Computed values

Task: estimate the r2SCAN result for FeSi-type ruthenium monosilicide.
Answer: theoretical band gap E_g 0.29 eV
Experiment gives it a band gap of 0.26 eV (electrical transport).

Q: What does r2SCAN give for TiAs4O12 (space group Pbcn)?
A: The Wulff shape flatness is 1.11, the Wulff area ratio A_{hkl}/A_total for the dominant form is 38 % and the sphericity (Wulff construction) is 0.91.

Q: What does r2SCAN give for TiNb2C3 (space group P-3m1)?
A: The mean atomic volume is 10.9 Å^3/atom.

Task: estimate the RPBE result for the (111) surface plane of Au2Bi (space group Fd-3m).
Answer: ΔE_H (RPBE) 0.14 eV, ΔE_O (RPBE) 1.43 eV and ΔE_H* − ΔE_O* (RPBE) -1.29 eV

Task: estimate the r2SCAN+U result for SrV4O9 (space group P4/n).
Answer: mean atomic volume 13.3 Å^3/atom
In experiments on it, the volume is 13.19 Å³/atom (diffraction).

Q: What does r2SCAN give for Y4Ni4Ga (space group C2/m)?
A: The total magnetic moment per atom is 0.00 μB/atom.

Q: What does r2SCAN give for the (100) surface plane of linzhiite (iron disilicide)?
A: The E_vac − E_F is 4.46 eV.
In experiments on FeSi2 (Cmce), the work function is 4.7 eV (film, ultraviolet photoelectron spectroscopy).

Q: What does HSE06 give for Al4GeO8 (space group C2/m) (remark: without LO-TO splitting)?
A: The highest phonon wavenumber at q = 0 (without LO–TO splitting) is 917 cm-1.